Crystal; Symmetry; Case; Functional; Remark; Result; lab value
Ca4 Cd3 Hf8 O24 Zn1; P-1, #2; -; r2SCAN; -; atomic volume 13 Å^3/atom; -
Nb3 O20 V5; P4, #75; -; DD-r2SCANH with spin-orbit coupling; -; calculated E_gap 3.3 eV; -
O4 Rb2 Sn1 Zn1; Pca21, #29; -; the study of doping limits (r2SCAN, against HSE06's band edges); -; "p-type dopability limit above the valence band edge 1.13 eV; n-type doping limit below the CBM -0.36 eV"; -
Te1 Zn1; F-43m, #216; -; r2SCAN+rVV10; -; incompressibility 52 GPa; bulk modulus = 51 GPa
Ca2ZnO3; Cmc21; -; r2SCAN; -; "separation between the STH level and the top of the valence band 1.32 eV; self-trapping energy EST of a hole 0.57 eV"; -
TcAl6; Cmcm; -; r2SCAN; -; incompressibility 117 GPa; -
Ge1 Sc1 Ta1; Pnma, #62; -; r2SCAN; -; formation energy -0.6 eV atom⁻¹; -
KLi3Nb4O8; P-3m1; -; r2SCAN; -; magnetic moment 0.0 μB/atom; -
Ba2 P2 S6; P-1, #2; -; r2SCAN+rVV10; -; formation energy -1.4 eV atom⁻¹; -
B2 Be1 N2 O1; Cmc21, #36; -; DD-RSH-CAM; -; calculated Eg^dir − Eg (DD-RSH-CAM) 0.00 eV; -
P1 S2 Sb1 Zr1; R3m, #160; -; r2SCAN+rVV10; -; "G 24 GPa; tensile modulus 56 GPa"; -
Mg2MoO5; C2/m; -; r2SCAN; -; incompressibility 54 GPa; -
Sn(PO4)F; C2/c; (11-2) surface; r2SCAN; -; E_surf 0.9 J m-2; -
L10 NiPt; P4/mmm; -; r2SCAN; -; incompressibility 234 GPa; -
Mo24 Se31; R3, #146; -; r2SCAN; the magnetic order is undecided; "highest magnetic moment on any atom 0.16 μ_B; magnetisation μ0M 0.02 T; spin polarization ratio at the Fermi energy (absolute value) 12 %; min(E_non-FM) − EFM 2 meV per magnetic atom"; -
Ni6 O8 Pt1; Fm-3m, #225; -; r2SCAN; -; "highest magnetic moment on any atom 1.59 μ_B; magnetisation μ0M 0.00 T; min(E_non-FM) − EFM -151.3 meV per magnetic atom"; -
MgGa2O4; P4122; -; r2SCANh; -; "calculated minimum direct band gap 4.80 eV; theoretical density 5.40 g cm⁻³; decomposition energy (negative if stable) -53 meV/atom"; MgGa2O4 (spinel, Fd-3m): density = 5.317 g/cm³ (single crystal, X-ray density)
BiScO3; C2/c; -; r2SCAN+rVV10; -; incompressibility 103 GPa; -
Y2Hf2O7 pyrochlore; -; -; r2SCAN; -; ε(0) 36; -
C2 Ta1 U1(012) surface; Pnma, #62; -; r2SCAN; -; E_surf 2.6 J m-2; -
Ag6 Ge1 O8 S1; I41/amd, #141; -; r2SCAN; -; formation energy -0.9 eV atom⁻¹; -
Cd5 Fe6 O14; Cmc21, #36; -; r2SCAN; -; atomic volume 13 Å^3/atom; -
KNa2SrPd6B2; P6/mmm; -; r2SCAN; -; atomic volume 19 Å^3/atom; -
Mg4 Pt7 Sm23; P63mc, #186; -; r2SCAN; 4f moments left out; "highest magnetic moment on any atom 0.09 μ_B; magnetisation μ0M 0.02 T; spin polarization ratio at the Fermi energy (absolute value) 4 %"; -